| Compound | Space group | Case | Method | Mean lattice thermal conductivity at 300 K by the Boltzmann equation in a learned potential [W/(m K)] | Lattice thermal conductivity in its best direction at 300 K by the Boltzmann equation in a learned potential [W/(m K)] | Lattice thermal conductivity in its worst direction at 300 K by the Boltzmann equation in a learned potential [W/(m K)] | Ratio of the best direction's lattice thermal conductivity to the worst's at 300 K by the Boltzmann equation in a learned potential | Mean lattice thermal conductivity with one isotope of each element at 300 K by the Boltzmann equation in a learned potential [W/(m K)] | Mean width of the phonons, as a share of their frequency, at 300 K by the Boltzmann equation in a learned potential [%] | lab value |
|---|---|---|---|---|---|---|---|---|---|---|
| CdCa2Br6 | P312 | temperature: 300 | Boltzmann equation in PET-MAD, on a structure that the potential relaxed and DFT didn't | 0.89 | 0.94 | 0.87 | 1.08 | 0.89 | 4.6 | - |
| AgCaSb | Pnma | temperature: 300 | Boltzmann equation in PET-MAD, on a structure that the potential relaxed and DFT didn't | 0.77 | 0.78 | 0.77 | 1.00 | 0.78 | 4.6 | thermal conductivity = 0.59 W/(m K) (polycrystal, 98% dense, 300 K, less the electrons' part, laser flash with Dulong-Petit heat capacity) |
| CeKIO6 | P312 | temperature: 300 | Boltzmann equation in PET-OMat (on a structure that the potential relaxed and DFT didn't) | 1.50 | 2.00 | 0.60 | 3.26 | 1.50 | 3.1 | - |
| TiCu2Tl2Se4 | P4_2/mcm | temperature: 300 | Boltzmann equation in PET-MAD, on a structure that the potential relaxed and DFT didn't | 0.44 | 0.57 | 0.20 | 2.89 | 0.45 | 6.8 | - |